{"formula": "tetragonal TlCu6S4", "sg": "I4/mmm, no. 139", "xc": "r²SCAN", "volume [Å³/atom]": 16.7}
{"formula": "monoclinic In8Si7O24(AsO4)", "sg": "Cm, no. 8", "xc": "B3LYP", "volume [Å³/atom]": 12.5}
{"formula": "monoclinic CrV2O5", "sg": "Cc, no. 9", "xc": "r2SCAN+U", "volume [Å³/atom]": 10.2}
{"formula": "Gd2BiO2", "sg": "I4/mmm", "xc": "r²SCAN", "volume [Å³/atom]": 20.8}
{"formula": "cubic IrAsTe", "sg": "P2_13, no. 198", "xc": "r²SCAN", "volume [Å³/atom]": 19.9}
{"formula": "monoclinic Sr3Ni2In3", "sg": "C2/m, no. 12", "xc": "r²SCAN", "volume [Å³/atom]": 27.2}
{"formula": "triclinic RbLa2CuW4O16", "sg": "P1, no. 1", "xc": "HSEsol", "volume [Å³/atom]": 14.0}
{"formula": "Gd2AsI2", "sg": "P-3m1", "xc": "r2SCAN+rVV10", "volume [Å³/atom]": 32.3}
{"formula": "monoclinic CuSbTe", "sg": "C2/m, no. 12", "xc": "rev-vdW-DF2", "volume [Å³/atom]": 27.9}
{"formula": "cubic TiGe", "sg": "Fm-3m, no. 225", "xc": "r²SCAN", "volume [Å³/atom]": 17.3}
{"formula": "Hg17Be15Te32", "sg": "I-4", "case": "no spin", "xc": "HSEsol", "volume [Å³/atom]": 27.5}
{"formula": "hexagonal Sr3Ga5", "sg": "P6_3/mmc, no. 194", "xc": "r²SCAN", "volume [Å³/atom]": 24.8}
{"formula": "triclinic Hg8Cd3TiTe12", "sg": "P1, no. 1", "xc": "r2SCAN+rVV10", "volume [Å³/atom]": 34.5}
{"formula": "SrGa", "sg": "R-3m", "xc": "r2SCAN+rVV10", "volume [Å³/atom]": 33.8}
{"formula": "monoclinic LiSn2P3O10", "sg": "P2_1/c, no. 14", "xc": "HSE06", "volume [Å³/atom]": 16.1}
{"formula": "cubic La4Pb3", "sg": "I-43d, no. 220", "xc": "r²SCAN", "volume [Å³/atom]": 35.0, "lab value": "volume 33.81 Å³/atom (diffraction)"}
{"formula": "tetragonal SmZn12", "sg": "I4/mmm, no. 139", "xc": "r²SCAN", "volume [Å³/atom]": 15.2, "lab value": "volume 15.98 Å³/atom (diffraction)"}
{"formula": "PuNi2Ga", "sg": "P63/mmc", "xc": "r2SCAN+rVV10", "volume [Å³/atom]": 16.0}
{"formula": "monoclinic Tl2Ca3Cl8", "sg": "C2/m, no. 12", "xc": "r²SCAN", "volume [Å³/atom]": 32.5}
{"formula": "orthorhombic BaCaZn", "sg": "Cmcm, no. 63", "xc": "r2SCAN+rVV10", "volume [Å³/atom]": 38.1}
{"formula": "K2NiF4-type Sr2MoO4", "xc": "PBEsol", "volume [Å³/atom]": 13.7}
{"formula": "monoclinic SrAlSiN3", "sg": "P2_1, no. 4", "xc": "r2SCAN+rVV10", "volume [Å³/atom]": 12.2}
{"formula": "gamma2-Mn5Al8", "sg": "R3m", "xc": "r²SCAN", "volume [Å³/atom]": 14.5}
{"formula": "Sr4Ni", "sg": "Cmcm", "xc": "r2SCAN+rVV10", "volume [Å³/atom]": 43.5}
{"formula": "MoPd3Pt3", "sg": "P63/m", "xc": "r²SCAN", "volume [Å³/atom]": 15.1}
{"formula": "rhombohedral YScSe2", "sg": "R3m, no. 160", "xc": "r2SCANh", "volume [Å³/atom]": 22.2}
{"formula": "orthorhombic NiGe", "sg": "Pnma", "case": "no spin", "xc": "r2SCAN+rVV10", "volume [Å³/atom]": 13.2, "lab value": "NiGe (Pnma): volume 13.40 Å³/atom (diffraction)"}
{"formula": "Mg3HgTe4", "sg": "R3m", "xc": "r2SCAN+rVV10", "volume [Å³/atom]": 33.7}
{"formula": "tetragonal Pd4Cu5Ge", "sg": "P4/m, no. 83", "xc": "r²SCAN", "volume [Å³/atom]": 13.2}
{"formula": "tetragonal Rb2CdSnTe4", "sg": "I-42m, no. 121", "xc": "r²SCAN", "volume [Å³/atom]": 37.4}
{"formula": "tetragonal AuIn2PSe2", "sg": "I-4m2, no. 119", "xc": "r2SCAN+rVV10", "volume [Å³/atom]": 26.6}
{"formula": "orthorhombic lanthanum indate", "xc": "r2SCAN+rVV10", "volume [Å³/atom]": 14.0, "lab value": "volume 13.97 Å³/atom (295 K, diffraction)"}